| Crystal | Space group | Method | Remark | DFT-PBE0 energy gap Eg [eV] | experiment |
|---|---|---|---|---|---|
| europium phosphate | I4_1/amd | PBE0 | - | 4.00 | - |
| davemaoite (calcium metasilicate) | Pm-3m | PBE0 | - | 6.61 | - |
| SrCaSi2N4 | P21 | PBE0 | - | 5.64 | - |
| Be3OF4 | Amm2 | PBE0 | - | 11.17 | - |
| Cs2P3 | R-3c | PBE0 | - | 2.32 | - |
| MnAlF5 | Cmcm | PBE0 | - | 6.85 | - |
| Ca2H(BH4)3 | Cm | PBE0 | - | 6.09 | - |
| K3Ti2F9 | C2 | PBE0 | - | 3.87 | - |
| TmScS3 | R32 | PBE0 | 4f levels left out | 3.57 | - |
| NiRhF7 | P-1 | PBE0 | - | 1.71 | - |
| AsBr3Cl14 | R3 | PBE0 | - | 3.09 | - |
| InMoF4 | I4_1md | PBE0 | - | 3.79 | - |
| BeMnSiO4 | I-4 | PBE0 | - | 5.67 | - |
| Li2CoSiO4 | I-42m | PBE0 | - | 5.38 | - |
| vacancy-ordered double perovskite cesium zirconium chloride | - | PBE0 | - | 5.71 | Cs2ZrCl6 (Fm-3m): optical gap 4.77 eV (nanostructure, UV-visible absorption onset) |
| SrAlSiN3 | P21 | PBE0 | - | 5.35 | - |